{"compound": "Li3Al2GaS6", "space_group": "C2", "method": "DFT (LDA)", "mean electron effective mass [electron masses]": 0.24}
{"compound": "Hf6C5", "space_group": "C2/m", "system": "(110) surface, 4.7 Å film", "method": "DFT-PBE", "work function [eV]": 3.09}
{"compound": "B2NP", "space_group": "R3m", "method": "SevenNet-0 (machine-learned potential)", "bulk modulus [GPa]": 249}
{"compound": "InGaNAs", "space_group": "P3m1", "system": "(11-20) face, 5.6 Å film", "method": "DFT (LDA)", "ionization potential [eV]": 4.99}
{"compound": "FeAlGaF9", "space_group": "P3m1", "method": "PET-OMat-S (machine-learned potential)", "shear modulus (Hill average) [GPa]": 53.34, "Young's modulus (Hill average) [GPa]": 137.4, "highest zone-centre vibration of the computed cell [cm⁻¹]": 683.0}
{"compound": "ScGa2N3", "space_group": "P3m1", "system": "neutral Ga vacancy (site 2 of 4), 48-atom cell", "method": "DFT (LDA)", "remark": "doubtful: the moment doesn't fit the electron count, so bands are partly filled on this k-mesh", "net spin moment of the cell [μB]": 1.875, "largest spin moment on one atom [μB]": 0.423}
{"compound": "ordered Ta0.25Nb0.75N", "space_group": "Cm", "system": "neutral V_Nb center (site 2 of 3), 24-atom cell, from the pure elements", "method": "DFT (LDA)", "remark": "doubtful: it includes the strain energy of another functional's geometry", "formation energy [eV]": 4.09}
{"compound": "BiSbSe2Te", "space_group": "R3m", "system": "neutral Sb-on-Te antisite, 35-atom cell, from the pure elements", "method": "DFT (LDA)", "remark": "doubtful: it includes the strain energy of another functional's geometry", "formation energy [eV]": 1.10}
{"compound": "AuAg5", "space_group": "P-3m1", "system": "Cd_Ag center (site 2 of 3), 1 in 20", "method": "DFT-PBEsol", "lattice constant a [Å]": 2.877, "lattice constant c [Å]": 14.08, "mean distance from the doped site to its 12 nearest neighbours [Å]": 2.886, "change in volume per atom [%]": 0.647}
{"compound": "V2HfMoO8", "space_group": "Cmmm", "system": "Nb_V center, 1 in 4", "method": "DFT (r2SCAN)", "remark": "doubtful: it includes the strain energy of another functional's geometry", "substitution energy [eV]": -0.81}
{"compound": "ZrNBr", "space_group": "Pmmn", "system": "sheet, 2 layers", "method": "PBE+D3(BJ)", "mean electron effective mass [electron masses]": 0.32}
{"compound": "TaNb3", "space_group": "Fm-3m", "system": "(110) surface, 7.0 Å film", "method": "DFT (r2SCAN)", "remark": "doubtful: it includes the strain energy of another functional's geometry", "surface energy [J/m²]": 2.29}
{"compound": "rock-salt ZrN", "space_group": "Fm-3m", "method": "DFT (r2SCAN)", "density of states within about 0.4 eV of the Fermi level [states/eV per atom]": 0.326, "shear modulus (Hill average) [GPa]": 157.7, "Young's modulus (Hill average) [GPa]": 394.6, "elastic constant C11 [GPa]": 552.2, "elastic constant C12 [GPa]": 120.0, "elastic constant C44 [GPa]": 127.5, "measured": "shear modulus = 160 GPa, Young's modulus = 510 GPa (fcc), C11 = 471 GPa (rock salt), C12 = 88 GPa (rock salt), C44 = 138 GPa (rock salt)"}
{"compound": "Sc4AlGaN6", "space_group": "C2/m", "method": "WC", "remark": "doubtful: it includes the strain energy of another functional's geometry", "formation energy [eV per atom]": -1.56}
{"compound": "1T-hafnium disulfide", "system": "isolated sheet, 1 layer", "method": "optB88-vdW", "calculated band gap [eV]": 1.29, "measured": "bulk HfS2 (P-3m1): band gap = 1.96 eV"}
{"compound": "Pb4HfNbTi2O12", "space_group": "Amm2", "method": "DFT-PBEsol", "calculated band gap [eV]": 0.00}
{"compound": "HfSeTe", "space_group": "P3m1", "system": "isolated sheet, 5 layers", "method": "PBE+D3(BJ)", "remark": "doubtful", "work function [eV]": 4.85}
{"compound": "CuPt-ordered GaAs0.5Sb0.5", "system": "(11-20) face, 6.3 Å film", "method": "DFT (r2SCAN)", "ionization potential [eV]": 4.93}
{"compound": "InGa3As2Sb2", "space_group": "P3m1", "system": "neutral As vacancy (next to 4 Ga), under +1.6% of biaxial strain in the (0001) plane, 32-atom cell", "method": "DFT (LDA)", "remark": "doubtful", "net spin moment of the cell [μB]": 0.000, "largest spin moment on one atom [μB]": 0.000}
{"compound": "NaLiGe2Ta2O10", "space_group": "C2", "method": "DFT-PBEsol", "mean electron effective mass [electron masses]": 0.64}
{"compound": "FeCo", "space_group": "R-3m", "method": "DFT-PBEsol", "volume [Å³ per atom]": 10.9, "measured": "FeCo (Pm-3m): volume = 11.66 Å³/atom (diffraction)"}
{"compound": "B2 cobalt aluminide", "system": "neutral O_i center, 32-atom cell", "method": "DFT-PBEsol", "largest shift of a host atom [Å]": 0.399}
{"compound": "InGa2N3", "space_group": "P3m1", "system": "Al_In center (site 2 of 2), 1 in 6", "method": "DFT (LDA)", "calculated widest gap near the Fermi level [eV]": 0.582, "calculated gap between filled and empty levels [eV]": 0.582}
{"compound": "CuPt-ordered InAlP2", "space_group": "R3m", "method": "CHGNet 0.3.0 (machine-learned potential)", "volume [Å³ per atom]": 23.1}